Calculated properties

We ran r2SCAN meta-GGA on the (112) face of Zr2Ir (space group #140) and found that its surface energy σ is 2.0 J/m².
When wurtzite MgS (space group #186) is calculated with G0W0@r²SCAN, the computed minimum direct band gap (G0W0+SOC) is 5.56 eV and the computed offset of the smallest direct gap above the band gap in G0W0 with SOC is 0.00 eV.
We ran HSE06 hybrid DFT on Na5Au3Hf4O12 (space group #63) and found that its computed E_g^dir is 3.31 eV and its computed band gap with SOC is 3.12 eV.
We ran r²SCAN+rVV10 on an Ag_i center in Sn4Se3S5 (space group #156) and found that its V(host + one Ag atom) − V(host) is 45.7 Å3 and its M_tot(host cell + one Ag atom) − M_tot(host cell) is 0.00 μB.
We ran r2SCAN meta-GGA on Bi2Sc3Zr3N4 (space group Pnnm) and found that its formation enthalpy is -1.4 eV atom⁻¹.
When a neutral Se vacancy in NaAcTeSe (space group R3m) (Se-rich) is calculated with r²SCAN+rVV10, the formation energy E_f is 5.1 eV.
We ran HSE06 hybrid DFT on Cs2CuVSe4 (space group Fddd) and found that its computed VBM–CBM gap is 2.0 eV.
We ran r²SCAN+rVV10 on SnIr2Te2S (space group #6) and found that its net magnetization is 0.0 μB/atom.
When Mg4V5O9 (space group #162) is calculated with r2SCAN meta-GGA, the site magnetic moment (max.) is 2.14 μB, the μ_0M is 0.00 T and the lowest energy among non-FM spin configurations, referenced to FM is -336 meV per magnetic atom.
When TaZnGaAl (space group #47) is calculated with r2SCAN meta-GGA, the formation enthalpy is -0.2 eV atom⁻¹.
We ran HSE06+D3 on As2Se3 (space group #14) and found that its V/N is 24 Å³ per atom. In experiments on it, the volume is 25.62 Å³/atom (diffraction).
When LiY2AgTe4 (space group #4) is calculated with r²SCAN+rVV10, the ρ_calc is 5.65 g/cm³, the energy relative to competing phases is 26 meV/atom and the cohesive energy is 4.22 eV atom⁻¹.
We ran r²SCAN+rVV10 on the (203) face of Rb2GeCl4 (space group #62) and found that its surface energy σ is 0.2 J/m².
When Ni3ZnB2 (space group #12) is calculated with r2SCAN meta-GGA, the bulk elastic modulus is 216 GPa.
When Tl4In3AlS8 (space group #9) is calculated with r²SCAN+rVV10, the formation enthalpy is -0.8 eV atom⁻¹.
We ran r²SCAN+rVV10 on K4PbI6 (space group #167) and found that its formation enthalpy is -1.4 eV atom⁻¹.